First-principles data

compound; symmetry; system; measured; method; result
Co2FeGe; Pm-3m, cubic; -; Co2FeGe (Fm-3m): formation enthalpy -46.39 kJ/mol (powder, 298 K, high-temperature direct synthesis calorimetry); PET-OMat-S (machine-learned potential); heat of formation -0.1 eV atom⁻¹
Ni3Cu7; C2/m; (010) surface, 5.3 Å film; -; r2SCAN meta-GGA; calculated band gap 0.0 eV
Ga3Al3P4As2; Cm, monoclinic; neutral Al monovacancy (next to 4 P), 36-site supercell; -; optB88-vdW; max. atomic spin moment m_s 0.211 μB
Pd (palladium); R-3m, rhombohedral; -; Pd (Fm-3m): volume 14.71 Å³/atom (diffraction); r2SCAN meta-GGA; cell volume per atom 15 Å³/atom